First-principles data

Compound  Symmetry  Case  experiment  Theory  Volume [Å³/atom]
t-Se  -  at p = 1.5 GPa  Se (P3121) at ambient pressure: volume 27.26 Å³/atom (diffraction)  RPBE+D3  25.1
In3GaN4  Pm  -  -  PET-MAD-S 1.6 (machine-learned potential)  14.4
ordered Hg0.5Zn0.5Se  P3m1  -  -  SevenNet-0 (machine-learned potential)  27.1
LaLuO3  P21/m  biaxially strained by +2.4% in the (100) plane  -  DFT-PBEsol  14.5
InGaSbAs  Pmm2  -  -  DFT-PBE  29.8
antifluorite Mg2Si  -  -  volume 21.22 Å³/atom (diffraction)  LAK  21.0
PbGe5C2  P3m1  at p = 16 GPa  -  SCAN  15.5
Ruddlesden-Popper Ba2ZrS4  -  biaxially strained by -1% in the (001) plane  -  DFT-PBEsol  26.8
ordered Sc0.75In0.25N  I4/mmm  -  -  DFT (LDA)  11.3
AuGa3  Amm2  -  -  DFT-PBEsol  17.6
ZrTi2VSi4  Pmmm  at p = 6 GPa  -  PET-OMAD-S (machine-learned potential)  14.0
ZrGeSiO6  P2  -  -  DFT-r2SCAN  18.2
wurtzite HgTe  -  biaxially strained by +1.2% in the (11-20) plane  unstrained HgTe (F-43m): volume 33.70 Å³/atom (diffraction)  Stillinger-Weber (force field)  34.1
SrZrFe4  F-43m  at p = 8 GPa  -  DFT-PBE  15.0
BiSeCl  Pnma  at p = 4.5 GPa  -  DFT-PBE  26.2
MAX-phase Mo2GaC  -  -  -  rVV10  13.7